When BaSbO3 (breathing-distorted cubic perovskite, Fm-3m) is measured, the smallest direct gap is 2.54 eV (powder, 300 K, diffuse reflectance spectroscopy). At the DFT (LDA) level, BaSbO3 [C2/m] shows a computed band gap of 0.76 eV.
According to HSE12s+SOC, Ta2MoSe4Te2 [P3m1] (+3% isotropic strain within the (0001) plane) has a computed band gap of 0.00 eV.
At the B1WC level, MgMnW2O8 [P2] (parallel spins) shows a computed band gap of 2.41 eV.
According to HSE06+D3, C5H3I2N [Fmm2] has a computed band gap of 4.15 eV.
According to SCAN+rVV10, SrRuAl2 [Cmcm] has a computed band gap of 0.00 eV.
According to SCAN, CaZnAs [C2/m] has a computed band gap of 0.58 eV.
According to AM05, Ge3SiC2 [P1] (under 5 GPa pressure) has a computed band gap of 0.00 eV.
According to DFT-PBEsol, InB4N3P2 [R3m] has a computed band gap of 0.00 eV.
At the LDA (VWN) level, RhAu4 [Immm] shows a computed band gap of 0.00 eV.
According to DFT-HSE06, MnPdS2 [R-3m] has a computed band gap of 0.00 eV.
At the vdW-DF-cx level, Cu2Al3 [P-3m1] (uniaxial ε_[1-100] = +2.4%, ε_⊥ = 0) shows a computed band gap of 0.00 eV.
At the DFT-PBEsol level, Pd3Al [Pm-3m] (on the lattice of Pd3Sn) shows a computed band gap of 0.00 eV.
At the DFT-HSE06 level, Zn4Sn3SiP8 [C2] (+2.4% equibiaxial strain in (001), other strain components zero) shows a computed band gap of 1.70 eV.
According to r²SCAN+rVV10, AgCu2F4 [P-42m] (under 1 GPa pressure) has a computed band gap of 0.00 eV.
Measurements on C18H10Cl2O2S2 (P-1) find an optical gap of 2.08 eV (295 K, optical spectroscopy). At the DFT (LDA) level, C18H10Cl2O2S2 [P-1] shows a computed band gap of 1.26 eV.
According to HSE12, Mn6C2O [Cmmm] has a computed band gap of 0.00 eV.